Computed values

When MgZnO2 [C2/m] (at 2.5 GPa) is calculated with r²SCAN, the cell parameter a is 9.898 Å, the lattice parameter b is 2.985 Å, the c is 5.159 Å, the density ρ is 5.385 g/cm^3, the ⟨d$_{NN}$⟩ is 2.099 Å and the minimum first-shell coordination distance d$_{min}$ of Zn is 2.115 Å.
We ran MACE-MPA-0 (machine-learned potential) on TiCu [P-6m2] (-2.4% biaxial strain in the (0001) plane) and found that its wavenumber of the lowest-lying optical phonon at the Brillouin zone centre (negative if imaginary) is 110.8 1/cm.
When ordered Ga$_{0.25}$In$_{0.75}$N [#215] is calculated with PBE (remark: without LO-TO splitting), the maximum zone-center phonon frequency (no LO-TO splitting) is 563 1/cm.
When Sn$_{2}$CGe [#160] is calculated with LDA, the volume is 21.8 A^3/atom.
When Ni$_{3}$GeSi$_{2}$ [#6] is calculated with TPSS (remark: doubtful: it includes the strain energy of another functional's geometry), the enthalpy of formation is -0.40 eV/atom.
When ordered Cd$_{0.5}$Zn$_{0.5}$S$_{0.75}$Se$_{0.25}$ [#6] is calculated with PBE, the computed band-gap energy is 0.89 eV.
When ZrSi7C8 [Pm] is calculated with PET-OMAD-S (machine-learned potential), the bulk modulus is 197 GPa.
In experiments on LiGaO2 (Pna21), the band gap is 5.6 eV (powder, optical band gap). We ran PBE on LiGaO$_{2}$ [#74] and found that its computed band-gap energy is 0.87 eV.
We ran r2SCAN+rVV10 on ScLaBiFeO$_{6}$ [#146] (+1.5% [0001] uniaxial strain) (remark: not the ground state) and found that its maximum local spin moment is 3.850 μB.
When W3MoO12 [P4] is calculated with PET-OMAD-S (machine-learned potential), the volume is 13.6 A^3/atom.
When Pt$_{2}$GeNi [#31] is calculated with WC, the density of electronic states g(E) within roughly 0.2 eV on either side of the Fermi level is 0.750 states/eV per atom.
We ran SevenNet-l3i5 (machine-learned potential) on ordered HfSn$_{0.5}$Si$_{0.5}$O$_{4}$ [#119] and found that its wavenumber of the lowest-lying optical phonon at the Brillouin zone centre (negative if imaginary) is 66.25 1/cm.